Computed values

RuGe [Pm-3m], -2.4% uniaxial strain along [001]
functional: PET-OMat-S (machine-learned potential)
remark: without LO-TO splitting
top zone-centre optical mode: 167 cm^-1

In2GaAlO6 [P-6m2], +2% biaxial strain in the (0001) plane
functional: r²SCAN
remark: without LO-TO splitting
top zone-centre optical mode: 754 cm^-1

Ga2PAs [R3m], on the lattice of In2PAs
functional: PBEsol
remark: without LO-TO splitting
top zone-centre optical mode: 264 cm^-1

Li2GaScO4 [C2/m]
functional: PET-OMat-S (machine-learned potential)
remark: without LO-TO splitting
top zone-centre optical mode: 563 cm^-1

LiNO3 [R-3c]
functional: r²SCAN
remark: without LO-TO splitting
top zone-centre optical mode: 1406 cm^-1
experiment: highest zone-centre phonon = 1385 cm⁻¹ (single crystal, polarized Raman spectroscopy)

antifluorite Mg2Pb, +1.5% uniaxial strain along [001]
functional: PET-OMat-S (machine-learned potential)
remark: without LO-TO splitting
top zone-centre optical mode: 195 cm^-1

Ga3AsSb2 [I-4m2], +1.2% uniaxial strain along [001]
functional: r²SCAN
remark: without LO-TO splitting
top zone-centre optical mode: 243 cm^-1

tetragonal BiOCl [P4/nmm]
functional: revPBE+D3(BJ)
remark: without LO-TO splitting
top zone-centre optical mode: 487 cm^-1

SiGe [Ama2], +2% uniaxial strain along [010], other dimensions held
functional: PBEsol
remark: without LO-TO splitting
top zone-centre optical mode: 457 cm^-1
experiment: Si0.5Ge0.5 (diamond-type random alloy, Fd-3m): highest zone-centre phonon = 490 cm⁻¹ (film, 300 K, Raman scattering)

In2PAs [P-4m2]
functional: MACE-MPA-0+D3(BJ) (machine-learned potential)
remark: without LO-TO splitting
top zone-centre optical mode: 301 cm^-1

MoSSe, sheet, +1% biaxial strain in its plane
functional: r²SCAN
remark: without LO-TO splitting
top zone-centre optical mode: 436 cm^-1

Pb2ZrTiO6 [I4mm], +1.6% uniaxial strain along [001]
functional: PBEsol
remark: without LO-TO splitting
top zone-centre optical mode: 796 cm^-1

willemite-II Si3N4, at 8 GPa
functional: GFN1-xTB (tight binding)
remark: without LO-TO splitting
top zone-centre optical mode: 797 cm^-1
experiment: Si3N4 (beta, P63/m) at ambient pressure: highest zone-centre phonon = 1045 cm⁻¹ (ceramic, 300 K, micro-Raman)

Nb3MoN4 [P-6m2]
functional: PET-OMat-S (machine-learned potential)
remark: without LO-TO splitting
top zone-centre optical mode: 657 cm^-1

BaSr2Ti3O9 [P-3m1], +2.25% biaxial strain in the (0001) plane
functional: PBEsol
remark: without LO-TO splitting
top zone-centre optical mode: 752 cm^-1

CaSrO4 [I422], +3% uniaxial strain along [001], other dimensions held
functional: PBEsol
remark: without LO-TO splitting
top zone-centre optical mode: 861 cm^-1

Sb2Te3, sheet, -2% biaxial strain in its plane
functional: PBE+D4
remark: without LO-TO splitting
top zone-centre optical mode: 187 cm^-1

B20 FeSi, +2.4% uniaxial strain along [001]
functional: PBEsol
remark: without LO-TO splitting
top zone-centre optical mode: 475 cm^-1
experiment: unstrained FeSi (cubic B20, P213): highest zone-centre phonon = 454 cm⁻¹ (single crystal, 4 K, far-infrared reflectivity)

Hf3SnO8 [Amm2]
functional: PBEsol
remark: without LO-TO splitting
top zone-centre optical mode: 693 cm^-1

YScBN3 [I4mm]
functional: PET-OMAD-S (machine-learned potential)
remark: without LO-TO splitting
top zone-centre optical mode: 1067 cm^-1

Hg5S3Te2 [R3m]
functional: Stillinger-Weber (force field)
remark: without LO-TO splitting
top zone-centre optical mode: 335 cm^-1

IrCu2 [I4/mmm]
functional: MACE-MPA-0 (machine-learned potential)
remark: without LO-TO splitting
top zone-centre optical mode: 207 cm^-1

PtRhCo2 [R-3m]
functional: MACE-MPA-0 (machine-learned potential)
remark: without LO-TO splitting
top zone-centre optical mode: 228 cm^-1

matlockite-type BaFCl [P4/nmm]
functional: PBE
remark: without LO-TO splitting
top zone-centre optical mode: 269 cm^-1

ScTaO4 [Cmc21]
functional: SevenNet-l3i5 (machine-learned potential)
remark: without LO-TO splitting
top zone-centre optical mode: 957 cm^-1

SiC [Amm2], +2% biaxial strain in the (001) plane
functional: non-SCC DFTB (tight binding)
remark: without LO-TO splitting
top zone-centre optical mode: 893 cm^-1
experiment: unstrained SiC (3-layer polytype, F-43m): highest zone-centre phonon = 795 cm⁻¹ (Raman)

WTe2, sheet
functional: WC
remark: without LO-TO splitting
top zone-centre optical mode: 244 cm^-1

MoS2, sheet, -1% uniaxial strain along a shortest lattice vector
functional: REBO (force field)
remark: without LO-TO splitting
top zone-centre optical mode: 503 cm^-1

NaLuTi2O6 [Amm2]
functional: MACE-MPA-0 (machine-learned potential)
remark: without LO-TO splitting
top zone-centre optical mode: 799 cm^-1

Fe3Ge [Pm-3m]
functional: r²SCAN
remark: without LO-TO splitting
top zone-centre optical mode: 297 cm^-1

Au3Ni3Sn2 [P-6m2]
functional: MACE-MPA-0 (machine-learned potential)
remark: without LO-TO splitting
top zone-centre optical mode: 178 cm^-1

zinc-blende GaAs [F-43m], -0.75% biaxial strain in the (110) plane
functional: PBE
remark: without LO-TO splitting
top zone-centre optical mode: 258 cm^-1
experiment: unstrained GaAs (F-43m): highest zone-centre phonon = 269 cm⁻¹ (far-infrared ellipsometry)